{"formula": "SiCO4", "sg": "C2", "xc": "PBE", "calculated band gap [eV]": 6.25}
{"formula": "SnTaZrSe6", "sg": "P3m1", "xc": "r²SCAN+D3(BJ)", "calculated band gap [eV]": 0.00}
{"formula": "Pt3Co2Si10", "sg": "I4/mmm", "case": "under 1.5 GPa", "xc": "PBEsol", "calculated band gap [eV]": 0.00}
{"formula": "CaSe (calcium selenide)", "sg": "Fm-3m", "case": "constrained to the CaS lattice", "xc": "GW (G0W0@PBE)", "calculated band gap [eV]": 3.31, "experimental value": "unstrained CaSe (NaCl type, Fm-3m): band gap = 3.85 eV (single crystal, 2 K, indirect, X conduction band to Gamma valence band)"}
{"formula": "Sn2CuAu", "sg": "Pmma", "case": "uniaxial strain ∥ [010]: +3%, transverse dimensions constant", "xc": "PBE+rVV10L", "calculated band gap [eV]": 0.00}
{"formula": "SnWTe4", "sg": "P-6m2", "xc": "vdW-DF-cx", "calculated band gap [eV]": 0.00}
{"formula": "BaCaTi2O6", "sg": "P4/mmm", "case": "+4.5% biaxial strain in the (001) plane", "xc": "PBE", "calculated band gap [eV]": 1.66}
{"formula": "ordered SnS1.25Se0.75", "case": "2D form, +2.4% equibiaxial in-plane strain", "xc": "PBEsol", "calculated band gap [eV]": 1.02}
{"formula": "ordered Sn0.5Ge0.5O2", "sg": "P2_1/c", "case": "ε_biax = +0.8% in the (001) plane", "xc": "HSE06@PBE", "calculated band gap [eV]": 2.33}
{"formula": "MoWP2Br2", "sg": "P-6m2", "xc": "PBE", "calculated band gap [eV]": 0.00}
{"formula": "β-copper(I) chloride", "case": "+2% uniaxial deformation along [1-100]", "xc": "GW (G0W0@PBE)", "calculated band gap [eV]": 1.49, "experimental value": "unstrained CuCl (F-43m): band gap = 3.4 eV (direct)"}
{"formula": "AlGa2Sb3", "sg": "P3m1", "xc": "GLLB-SC", "calculated band gap [eV]": 0.58}
{"formula": "Pb2FeNbO6", "sg": "Pmm2", "case": "spins alternating (001) planes", "xc": "r²SCAN", "calculated band gap [eV]": 0.29, "experimental value": "PbFe0.5Nb0.5O3 (perovskite, Cm): band gap = 2.55 eV (powder, UV-Vis spectroscopy)"}
{"formula": "rutile tin dioxide", "sg": "P4_2/mnm", "case": "ε_biax = -0.8% in the (001) plane", "xc": "LDA", "calculated band gap [eV]": 0.93, "experimental value": "SnO2 (P42/mnm): band gap = 3.5 eV (n-type electrode)"}
{"formula": "AlLuLa2O6", "sg": "C2/m", "case": "+0.8% uniaxial deformation along [001]", "xc": "HSE06@PBE", "calculated band gap [eV]": 5.90}
{"formula": "ZrTiPb2O6", "sg": "P4/mmm", "case": "constrained to the Pb2HfZrO6 lattice", "xc": "revTPSS", "calculated band gap [eV]": 2.25}
{"formula": "LiAsSe2", "sg": "Cc", "xc": "PBE+D3", "calculated band gap [eV]": 0.56, "experimental value": "band gap = 1.11 eV (powder)"}
{"formula": "Al4PAs2Sb", "sg": "Pmm2", "xc": "r²SCAN+rVV10", "calculated band gap [eV]": 1.18}
{"formula": "Sn2Ni2CuAg3", "sg": "Pm", "case": "+1% uniaxial deformation along [001]", "xc": "LDA", "calculated band gap [eV]": 0.00}
{"formula": "Al4P2AsSb", "sg": "Pmm2", "case": "+1.5% uniaxial deformation along [100]", "xc": "GW (G0W0@PBE)", "calculated band gap [eV]": 1.40}
{"formula": "Na2SnMoO6", "sg": "R-3", "xc": "SCAN", "calculated band gap [eV]": 2.70}
{"formula": "ilmenite-type SnMnO3", "sg": "R-3", "case": "at 2.5 GPa", "xc": "PBEsol", "calculated band gap [eV]": 0.00}
{"formula": "GeC7", "sg": "P-43m", "case": "ε_biax = -0.5% in the (001) plane", "xc": "GFN1-xTB (tight binding)", "calculated band gap [eV]": 4.43}
{"formula": "antiperovskite GaMn3C", "case": "without spin polarization", "xc": "MS2", "calculated band gap [eV]": 0.00}